Calculated properties

Q: What does r2SCAN+rVV10 give for Sr2SnTe3 (strontium tin telluride) [Pmn21, orthorhombic]?
A: The calculated VBM–CBM gap is 0.98 eV.

Q: What does r2SCAN give for intermetallic LiBe6 [P-6m2, hexagonal]?
A: The calculated VBM–CBM gap is 0.00 eV.

As measured, Ce2O3 (P-3m1) has an optical gap of 2.4 eV (at an unstated temperature, on a single crystal).
Task: estimate the HSE06 result for hexagonal cerium(III) oxide.
Answer: calculated VBM–CBM gap 2.91 eV

Task: estimate the GW (G0W0@HSE06) result for Rb2SiH6 [Fm-3m, cubic] (start: HSE06).
Answer: calculated VBM–CBM gap 5.07 eV

Q: What does r2SCAN give for ZnNH (zinc imide) [Pmn21, orthorhombic]?
A: The calculated VBM–CBM gap is 0.80 eV.

Q: What does HSE06 give for Tl2ThCl6 (thallium thorium chloride) [P312, trigonal]?
A: The calculated VBM–CBM gap is 4.02 eV.

Q: What does HSE06 give for intermetallic RbEuBi [P4/nmm, tetragonal]?
A: The calculated VBM–CBM gap is 1.22 eV.

Q: What does PBEsol give for YCoSi3 [I4mm]?
A: The calculated VBM–CBM gap is 0.00 eV.